DFT results

Formula & Symmetry & Case & Theory & Remark & Volume [Å3/atom] & experiment \\
\hline
BiSb3Te6 & Cm, no. 8 & -2% biaxial strain parallel to (001) & PBE+D3(BJ) & - & 30.9 & - \\
ZnMg2O3 & I4/mmm, no. 139 & +1.6% biaxial strain parallel to (001) & rigid-ion Morse (force field) & - & 9.6 & - \\
Hg2SSe & P3m1 & +1% biaxial strain in the (0001) plane & PBE & - & 29.1 & - \\
Ga3InN3Sb & P3m1, no. 156 & -0.5% biaxial strain parallel to (0001) & rev-vdW-DF2 & - & 15.8 & - \\
cubic PbTiO3 & Pm-3m & - & WC & - & 12.2 & PbTiO3 (P4mm): volume 12.67 Å³/atom (158 K, diffraction) \\
ZnSe (zinc monoselenide) & - & - & PBEsol & - & 22.4 & volume 22.55 Å³/atom (diffraction) \\
W4Se7Te & P3m1, no. 156 & -2.4% biaxial strain parallel to (0001) & GFN1-xTB (tight binding) & - & 18.1 & - \\
PdNi3 & Cmmm, no. 65 & - & PBE & - & 12.3 & - \\
GaSb11 & Cm, no. 8 & - & LDA & - & 28.5 & - \\
GaScN2 & I41/amd, no. 141 & - & PBE & - & 10.8 & - \\
CdHgSSe & R3m & -2% biaxial strain in the (0001) plane & PET-MAD-S 1.6 (machine-learned potential) & - & 26.9 & - \\
BiSbAs2O10 & P-1 & -2% biaxial strain in the (100) plane & MACE-MPA-0 (machine-learned potential) & - & 14.3 & - \\
Ba4PbZr5O15 & Cmmm & - & r²SCAN & - & 14.8 & - \\
InHf3N4 & Pm-3m, no. 221 & - & PET-OMAD-S (machine-learned potential) & - & 11.8 & - \\
ZrHfN2 & P4/mmm, no. 123 & ε_[100] = -2%, uniaxial & LAK & - & 12.0 & - \\
VTa3O10 & Pm, no. 6 & at 15 GPa & r²SCAN & - & 12.6 & - \\
Pd2Pt2GeSi & Cm, no. 8 & ε_[010] = -1.2%, uniaxial & PBEsol & - & 15.7 & - \\
Sn2Co3Mn3 & P4mm, no. 99 & - & PBEsol & not the ground state & 13.1 & - \\
NbZr2HfO8 & P-4m2, no. 115 & -2% biaxial strain parallel to (110) & PBEsol & - & 10.5 & - \\
W2NbTaSe8 & P-6m2, no. 187 & ε_[11-20] = -1.5%, uniaxial & PBE+D3(BJ) & - & 20.4 & - \\
ZrGeSi & F222, no. 22 & - & r²SCAN & - & 17.3 & - \\
W2SSe2Te & P3m1, no. 156 & P3m1 ordered phase, 0% dissimilar pairs & rev-vdW-DF2 & - & 21.0 & - \\
CrFe3 & C2/m & - & MACE-MPA-0 (machine-learned potential) & - & 11.4 & - \\
SnTiCa2O6 & Amm2, no. 38 & - & PBE & - & 14.0 & - \\